crystal & space group & system & theory & remark & result & experiment \\
\hline
Sr$_2$HfSe$_4$ & P2$_1$/m & cell parameters taken from Ba$_2$HfSe$_4$ & HSE06 hybrid DFT & - & computed band gap 3.1 eV & - \\
Co2PdGeSi2 & P4/mmm & at 12 GPa & LAK & - & net spin moment 0.3 μB per atom & - \\
Hf3Ti3CoSb2 & P-62m & - & DFT (PBEsol) & - & elastic modulus C$_{33}$ 198.3 GPa; elastic modulus C$_{44}$ 79.03 GPa; ν$_{VRH}$ 0.276; polycrystalline longitudinal sound velocity 4.809 km s⁻¹; S-wave velocity of the polycrystalline material 2.674 km s⁻¹; Debye characteristic temperature from elastic data 335.0 K & - \\
Nb$_6$MnMg & Pm$\bar{3}$ & -0.8% [111] uniaxial strain & HSE06 hybrid DFT & doubtful & DOS within ~0.2 eV of E$_F$ 0.414 states/eV per atom & - \\
Ti3Ir2NiIn2Si & Amm2 & Pm order with 55% unlike pairs & r2SCAN meta-GGA & - & E$_{form}$ -0.7 eV per atom & - \\
CaPt$_2$As & I$\bar{4}$2d & - & PET-MAD-S 1.6 (machine-learned potential) & - & E$_{form}$ -0.7 eV per atom & - \\
C22H14N2 & P21/c & at 1 GPa & MACE-MPA-0+D3(BJ) (machine-learned potential) & - & mean atomic volume 9 Å3/atom & C22H14N2 (P21/c) at ambient pressure: volume = 9.59 Å³/atom (293 K, diffraction) \\
GeCl$_3$ & R$\bar{3}$ & - & DFT-LDA & doubtful & hole conductivity effective mass (directional harmonic mean) 1.847 m0 & - \\
Ni$_2$AgCu$_5$ & Pmm2 & under uniaxial strain of -3% in the [100] direction, other dimensions fixed & DFT-LDA & - & computed band gap 0.0 eV & - \\
Ag$_3$TaSSe$_3$ & R3m & - & DFT (PBEsol) & - & E$_{form}$ -0.4 eV per atom & - \\
Cd2Hg2Te3S & P1 & - & Stillinger-Weber (force field) & - & bulk modulus B 47 GPa & - \\
Zn2V2Se3S3 & Pm & - & DFT (PBEsol) & doubtful: it relaxed to a cell whose proportions differ from the given one's by over 8% & computed band gap 0.0 eV & - \\
C$_{16}$H$_4$F$_{10}$N$_4$ & P$\bar{1}$ & - & r2SCAN+D3(BJ) & - & unit cell dimension a 4.844 angstrom; b lattice parameter 7.044 angstrom; c 10.62 angstrom; mass density 2.043 g/cm³; average nearest-neighbor distance 1.281 angstrom; smallest first-neighbour distance of hydrogen 1.081 angstrom & a = 4.881, b = 7.116, c = 10.683 Å (single crystal, 100 K, single-crystal X-ray diffraction, on the paper's own axes) \\
Ti2MnSe3S3 & Cm & - & rVV10 & - & E$_{form}$ -1.0 eV per atom & - \\
AuAlO$_2$ & I$\bar{4}$2d & - & r2SCAN+rVV10 & - & mean atomic volume 13 Å3/atom & - \\
MgZr$_4$N$_5$ & I4/m & - & r2SCAN+rVV10 & - & mean atomic volume 12 Å3/atom & - \\
Ca4PdS6 & R-3c & - & DFT (PBEsol) & - & computed band gap 0.7 eV & - \\
MnWB & P4/mbm & - & r2SCAN meta-GGA & doubtful & mean atomic volume 11 Å3/atom & - \\
Ni6AlSe2 & I4mm & - & r2SCAN meta-GGA & doubtful: the average over energy may be far from the value at the Fermi level itself, and can even change the other way & DOS within ~0.2 eV of E$_F$ 0.606 states/eV per atom & - \\
MgAl$_2$SnO$_6$ & P$\bar{3}$m1 & - & vdW-DF3-opt2 & - & mean atomic volume 11 Å3/atom & - \\
Ba$_2$PdHg$_3$Ga$_4$ & P$\bar{4}$m2 & cell parameters taken from Ba$_2$PdAu$_3$Ga$_4$ & r2SCAN+SOC & - & DOS within ~0.2 eV of E$_F$ 0.376 states/eV per atom & - \\
Bi$_2$Te$_3$O$_{10}$ & C2/c & -2.25% (001) biaxial strain & HSE06 hybrid DFT & - & computed direct band gap 4.007 eV & - \\
Mo$_3$GeSi$_5$ & I4mm & +2% (110) biaxial strain & PBEsol+DMFT & - & largest paramagnetic-state d-shell local moment at long times 0.059 Bohr magnetons; maximum short-time (τ = 0) d-shell moment 1.693 Bohr magnetons; mass enhancement factor 1.058 & - \\
Hf4SnC2As & P-6m2 & - & MACE-MPA-0 (machine-learned potential) & - & E$_{form}$ -0.9 eV per atom & - \\